First-principles data

S1 V1 in Cm, same cell size and shape as NbS by PBEsol (remark: doubtful) => calculated band gap 0.00 eV
C3 Cr2 Ta2 in C2/m, +1% (010) biaxial strain by HSE06 => calculated band gap 0.00 eV
YCd2SbO6 in R3, +2.25% shear strain between [0001] and [11-20] by HSE06 => calculated band gap 3.53 eV
In2 S3 in C2/m, +1% (001) biaxial strain by HSE06 => calculated band gap 1.79 eV [experiment: unstrained In2 S3 (β, I41/amd): band gap 2.0 eV]
Br2 Cl1 I3 K1 Rb1 Zr1 in P1 by PBE0 => calculated band gap 3.82 eV
Nb2 V1 in I4/mmm, same cell size and shape as VMo$_{2}$ by HISS => calculated band gap 0.00 eV
Al1 Co1 Li1 Nb1 in F$\bar{4}$3m by optPBE-vdW => calculated band gap 0.49 eV
Cu1 Sc1 Y2 in P4mm by HSE06 => calculated band gap 0.00 eV
Hf2 Ru1 in P$\bar{3}$m1 by HSE06 => calculated band gap 0.00 eV
O8 S1 Se1 Te2 in Cm, (010) in-plane biaxial strain of +3%, no out-of-plane cell relaxation by PBEsol => calculated band gap 2.84 eV
Pt7Zn in Fm-3m by optB86b-vdW => calculated band gap 0.00 eV
Pt1 Si3 Ti4 in Cmmm by optB88-vdW => calculated band gap 0.00 eV
Cd3 Pb1 Se2 Te2 in Amm2 by RS-DDH => calculated band gap 1.55 eV
Hg1 S2 Se2 Zn3 in Pmm2 by LDA => calculated band gap 0.62 eV
As2 Ge1 O5 in Cmc2$_{1}$ by HSE06 => calculated band gap 3.81 eV
Mg1 O3 Zn2 in I4/mmm, (001) in-plane biaxial strain of +2.25%, no out-of-plane cell relaxation by DD-RSH-CAM => calculated band gap 4.40 eV [experiment: Mg1 O3 Zn2 (alloy, P63mc): band gap 3.99 eV (film, optical transmission)]
fluorite-type LuH$_{2}$ by AM05 => calculated band gap 0.00 eV [experiment: band gap 0 eV (a metal, no gap)]
As1 Br3 Zn3 in Pm by DD-RSH-CAM => calculated band gap 2.93 eV
monoclinic HfO$_{2}$, pressure: 4 GPa by RS-DDH => calculated band gap 6.20 eV [experiment: HfO2 (monoclinic, P21/c) at ambient pressure: band gap 5.8 eV]
Al1 Ga1 Sc1 Zn1 in Pmmm by LDA => calculated band gap 0.00 eV
FePtNi in I4mm by HSE06 (remark: doubtful: it relaxed to a cell whose proportions differ from the given one's by over 8%) => calculated band gap 0.00 eV
RuPd in P-3m1 by HSE06 => calculated band gap 0.00 eV
As1 La2 P4 Sc3 in Imm2, +1.6% (010) biaxial strain by MN15-L => calculated band gap 0.00 eV
Li2 Mg1 Se4 Si1 in Pmn2$_{1}$ by DD-r2SCANH => calculated band gap 4.34 eV